Computed values

PBE+U predicts that Al2MnTe4 [I-42m] (+5.4% shear strain between [001] and [100]) has a maximum site-projected spin moment of 4.497 μ_B. HSE03 predicts that SrRuO3 [Imma] has a maximum site-projected spin moment of 1.165 μ_B. Experimentally, SrRuO3 (Pnma) has an ordered moment of 1.4 μB (for Ru, at a low temperature, by neutron diffraction, on a powder). r²SCAN predicts that Ni3Sr2Ba2F14 [P-62m] has a maximum site-projected spin moment of 1.760 μ_B. HSE predicts that RuHfSr2O6 [P4/mmm] has a maximum site-projected spin moment of 1.508 μ_B. GGA-PBEsol gives NbVO4 [I-4m2] (spins alternating (001) planes) a maximum site-projected spin moment of 1.636 μ_B and a total energy referenced to the ferromagnetically initialised calculation of 11.01 meV per V atom. GGA-PBEsol predicts that wolframite WNiO4 (remark: not the ground state) has a maximum site-projected spin moment of 1.499 μ_B. Experiment gives WNiO4 (P2/c) an ordered moment of 2.25 μB (single crystal, for Ni, single-crystal neutron diffraction). GGA-PBE predicts that Ni8Co8V6Ge7 [Fm-3m] has a maximum site-projected spin moment of 0.290 μ_B. HSEsol gives WVN2 [P4/mmm] (remark: doubtful) a maximum site-projected spin moment of 1.716 μ_B.